Calculated properties

## Y<sub>2</sub>ZrP<sub>3</sub> (space group I4/mmm, no. 139), (001) plane strained biaxially by -1%
PET-OMat-S (machine-learned potential) results
cell volume per atom: 21 Å³ per atom

## TiVC (space group Cmmm, no. 65)
r2SCAN+SOC results
calculated E<sub>gap</sub>: 0.0 eV

## Mg<sub>2</sub>Zn<sub>3</sub>O<sub>5</sub> (space group Imm2, no. 44)
RS-DDH results
calculated minimum direct energy gap: 4.105 eV
measured: Zn0.6Mg0.4O (alloy, wurtzite, P63mc): optical gap 4.35 eV (film, 298 K, approximate, excitonic absorption edge, barrier layers, optical transmittance)

## chalcopyrite CuAlSe2 (space group I-42d), +2% biaxial strain in the (100) plane
DFT-r2SCAN results
static ε<sub>r</sub>: 9
measured: unstrained CuAlSe2 (I-42d): static permittivity 8.28 (in the basal plane, polarised infrared reflectivity)